r2SCAN with HSE06 band edges run on Ba2GaNbO6 (space group Fm-3m), gallium antisite on the niobium site, in the growth that favours it most finished: formation energy at the VBM for charge state -1 = 4.05 eV, formation energy at the VBM for charge state -2 = 5.18 eV
r²SCAN run on Al2Sr2O5–1L-WS2 interface (remark: a learned potential made the glass; this method failed its lab check) finished: density of the insulating layer = 3.651 g cm⁻³, gate dielectric optical permittivity ε_opt = 2.819
G0W0 from HSE06 run on Ba3V2O8 (space group R-3m), on the r2SCAN structure finished: computed minimum direct energy gap = 6.43 eV [observed: optical gap = 3.57 eV (powder, diffuse reflectance edge)]
r2SCAN + SOC run on IrTaO4 (space group I4_1md) (remark: The undoped crystal's own electrons and holes change the coefficient by 10 μV/K or more up to 10¹⁸ per cm³ at 900 K, and the second set's often at heavier doping and lower temperature too. Those values hang on the gap, and on giving electrons and holes the same relaxation time. r2SCAN usually makes a gap too narrow. HSE06 gives these bands a gap of 2.34 eV) finished: intrinsic Seebeck coefficient along the c axis at 600 K = 10 μV K⁻¹
DD-RSH-CAM run on Ge2SiAs3 (space group C2/m), interstitial hydrogen finished: transition level ε(−1/+1) measured from the VBM = 0.73 eV, transition level ε(−1/+1) measured down from the CBM = 0.38 eV
r2SCAN+rVV10 run on NbIr(100)/ZnGa2O4(100) finished: interfacial dipole = -1.56 eV
r²SCAN run on Y4Rh3Ir (space group P4/mmm) finished: lowest plasmon energy ħω_pl = 10.66 eV, hyperbolic spectral bandwidth Δ(ħω) = 0.00 eV
r²SCAN run on MnCo2ZnC (space group P4/mmm) finished: K/μ = 2.14
r²SCAN run on Mg2Ni3IrSi4 (space group P-4m2) finished: V_zz at the Ir nucleus = 8.44 ×10²¹ V/m², asymmetry parameter of the electric field gradient at Ir = 0.00
r2SCAN + SOC run on SrZn2MnF8 (space group I-4) finished: MAE/V = -0.011 MJ/m³, MAE = -0.010 meV per magnetic atom
r²SCAN run on Zr2AuZn2 (space group P4/mbm), Au-197 Mossbauer data finished: Au quadrupole splitting = 1.70 mm/s, V_zz at the Au nucleus = 16.0 ×10²¹ V/m², asymmetry parameter of the electric field gradient at Au = 0.00
G0W0 from PBE run on chalcopyrite CuAlTe2, on the r2SCAN+rVV10 structure finished: computed minimum direct energy gap = 2.26 eV [observed: band gap = 2.06 eV]
r²SCAN run on Ca8ZnIn2 (space group C2/m) finished: V_zz at the Zn nucleus = 0.73 ×10²¹ V/m², asymmetry parameter of the electric field gradient at Zn = 0.92, Zn quadrupolar coupling magnitude = 2.14 MHz, highest ν_NQR(Zn) = 0.573 MHz, asymmetry parameter of the electric field gradient at In = 0.51
r²SCAN run on CsPb3Cu4Cl12 (space group R32) finished: magnetic transition temperature (MFA) = 35 K, Θ_CW = 35 K, total magnon bandwidth W_mag = 105 meV, spin-wave exchange stiffness D = 553 meV Å², micromagnetic exchange constant = 0.36 pJ/m
r2SCAN with HSE06 band edges run on LuBi3O6 (space group R-3), F on O's site, site 18f at 0.02 0.17 0.87 finished: classical nonradiative hole-trapping barrier (defect charge 0 before capture) = 0.23 eV, E_em (radiative h⁺ capture, initial charge 0) = 1.16 eV
r2SCAN+rVV10 run on LaScTe2 (space group R3m) finished: V_zz at the La nucleus = -2.12 ×10²¹ V/m², asymmetry parameter of the electric field gradient at La = 0.00, La quadrupolar coupling magnitude = 10.6 MHz, highest ν_NQR(La) = 2.26 MHz
r2SCAN with HSE06 band edges run on Ba2BiTaO6 (space group C2/m), bismuth antisite on the barium site, in the growth that favours it most (remark: further charges may be stable; The perfect crystal gains by a distortion that a defect or a carrier set off in another calculation, so it is probably unstable at 0 K, and these numbers are for the undistorted form) finished: formation energy at the VBM for charge state +1 = -0.23 eV
r²SCAN run on V2WAl (space group Ama2) finished: energy above the convex hull = 71 meV/atom
HSE06 + SOC run on Bi2Sb2Te3Se3 (space group R3m) finished: intrinsic Seebeck coefficient along the a axis at 300 K = 24 μV K⁻¹, intrinsic Seebeck coefficient along the a axis at 600 K = 18 μV K⁻¹, intrinsic Seebeck coefficient along the a axis at 900 K = 1 μV K⁻¹, intrinsic Seebeck coefficient along the c axis at 300 K = 94 μV K⁻¹, intrinsic Seebeck coefficient along the c axis at 600 K = 169 μV K⁻¹, intrinsic Seebeck coefficient along the c axis at 900 K = 211 μV K⁻¹
r2SCAN with HSE06 band edges run on ordered BaHf0.5Ti0.5O3 (space group P4mm), niobium on the titanium site, in the growth that favours it most (remark: further charges may be stable) finished: defect formation energy with E_F halfway between the VBM and CBM = -1.18 eV
r²SCAN run on Zr2IrSi2 (space group P4/mbm), Ir-193 Mossbauer data finished: Ir quadrupole splitting = -1.40 mm/s, V_zz at the Ir nucleus = -9.06 ×10²¹ V/m², asymmetry parameter of the electric field gradient at Ir = 0.00
r²SCAN run on CoNi4Ir (space group P-1) finished: V_zz at the Co nucleus = 0.67 ×10²¹ V/m², Co quadrupolar coupling magnitude = 6.76 MHz, highest ν_NQR(Co) = 1.30 MHz, V_zz at the Ir nucleus = 1.09 ×10²¹ V/m², asymmetry parameter of the electric field gradient at Ir = 0.29
r2SCAN+rVV10 run on KLiIrBr6 (space group P-31c) finished: V_zz at the Ir nucleus = -26.3 ×10²¹ V/m²
r2SCAN+rVV10 run on Ni3Sn4(100)/Ag3Sn(100) (remark: the work of separation and contact potential missed their lab checks) finished: separation work = 1.66 J/m2, Φ(Ni3Sn4) − Φ(Ag3Sn) = -0.04 eV